DFT results

Q: What does PBEsol give for Ru₅Ta in #65?
A: The density of states within about 0.2 eV of the Fermi level is 0.989 states/eV per atom, the shear modulus (Hill average) is 148.3 GPa, the Young's modulus (Hill average) is 383.9 GPa, the Poisson's ratio (Hill average) is 0.294, the longitudinal speed of sound in a polycrystal is 6.138 km/s and the transverse speed of sound in a polycrystal is 3.314 km/s.

Task: estimate the LDA result for AlGa₂Ir₃ in #123 ((001) plane strained biaxially by +1.5%).
Answer: energy relative to the unstrained cell 7.063 meV/atom and mean in-plane stress, positive in tension 5.256 GPa

Q: What does HSE06 give for ordered LaBr₂I₀.₅Cl₀.₅ in #38 (+2.4% [010]/[100] shear strain)?
A: The calculated band gap is 3.4 eV.

Task: estimate the HISS result for Na2HgSiS4 in I-42m (-4.5% uniaxial strain along [110], other dimensions held).
Answer: lowest optical phonon at the zone centre (negative if imaginary) 42.15 cm⁻¹

Task: estimate the HSE06 result for CuCa₂O₃ in #71 ([001] axis strained by +1.5%, remaining dimensions unchanged).
Answer: calculated band gap 0.0 eV
Experiment gives unstrained CuCa2O3 (Immm) a band gap of 1.7 eV (electron spectroscopy).

Q: What does r2SCAN give for GaNi₄Ti in #216?
A: The calculated band gap is 0.0 eV.

Q: What does SevenNet-l3i5 (machine-learned potential) give for ZnHf in #221?
A: The highest zone-centre vibration of the computed cell is 169.4 cm⁻¹.

Task: estimate the PBEsol result for palmierite-type Ba3Nb2O8 in R-3m (-2.4% biaxial strain in the (0001) plane).
Answer: energy relative to the unstrained cell 6.115 meV/atom and mean in-plane stress, positive in tension -2.487 GPa

Task: estimate the vdW-DF3-opt2 result for 1T-TiSe₂ (uniaxial strain ε = +2.4% along [11-20]).
Answer: density of states within about 0.2 eV of the Fermi level 0.310 states/eV per atom, mean Fermi velocity 3.393 10⁵ m/s, energy relative to the unstrained cell 4.022 meV/atom and uniaxial stress, positive in tension 2.507 GPa

Q: What does HSE06+D3(BJ) give for W₃VSe₇Te in #156?
A: The calculated band gap is 0.0 eV.

Task: estimate the r2SCAN result for W₂NbHfC₄ in #25.
Answer: calculated band gap 0.0 eV

Task: estimate the PBEsol result for ordered Sr₀.₅Ca₀.₅Br₂ in #65 (remark: without LO-TO splitting).
Answer: top optical phonon 189 cm-1

Q: What does PBEsol give for ordered Cd₀.₂₅Hg₀.₅Zn₀.₂₅S in #8?
A: The mean electron mass is 0.05 m_e.

Q: What does LDA give for Sn5GeSi3C in Cm?
A: The density of states within about 0.2 eV of the Fermi level is 0.066 states/eV per atom.

Q: What does PBEsol give for Ba5Ta4O15 in P-3m1 (+3% biaxial strain in the (0001) plane)?
A: The energy relative to the unstrained cell is 20.48 meV/atom and the mean in-plane stress, positive in tension is 7.462 GPa.

Q: What does PBEsol give for Ag₃PdN in #221?
A: The volume is 15 Å³/atom.

Q: What does HSE06+D3(BJ) give for La₂CCl₂ in #164?
A: The volume is 25 Å³/atom.

Task: estimate the PBEsol+DMFT result for Ti₂Ge₂O₇ in #12 (constrained to the Ti₂Si₂O₇ lattice).
Answer: largest lasting moment of a d shell in the paramagnet 0.958 μB and largest instantaneous moment of a d shell 1.321 μB

Q: What does HSE06 give for TlCdFCl2 in P21/m?
A: The calculated smallest direct gap is 4.632 eV.

Task: estimate the r2SCAN result for WTiSi2 in P4mm (on the lattice of WMoSi2).
Answer: phonon-limited resistivity at 300 K 16 μΩ cm

Q: What does PBEsol give for AuNa₄Br₂Cl in #10?
A: The volume is 25 Å³/atom.

Task: estimate the r²SCAN+SOC result for Ta₂Hf₂CN₂ in #44.
Answer: volume 13 Å³/atom

Q: What does MACE-MPA-0 (machine-learned potential) give for AuNiAg₄ in #123?
A: The volume is 17 Å³/atom.

Q: What does HISS give for PbRb₄P₂ in #166?
A: The lowest optical phonon at the zone centre (negative if imaginary) is -241.8 cm⁻¹.